Computed values

We ran SCAN on Pd substituting for Si (Pd_Si) in zircon-type ZrSiO4 (1 in 6) and found that its calculated widest gap near the Fermi level is 2.595 eV and its calculated gap between filled and empty levels is 0.983 eV. Experimentally, undoped ZrSiO4 (I41/amd) has a band gap of 7.1 eV (estimate from synchrotron-excited luminescence spectra).
When the neutral Pd vacancy (V_Pd) (next to 6 Ag and 6 Pd) in Ag4Pd5 (I4/mmm) (27-atom cell) is calculated with r²SCAN, the mean outward shift of the defect site's first shell of neighbours is -0.028 Å and the largest shift of a host atom is 0.078 Å.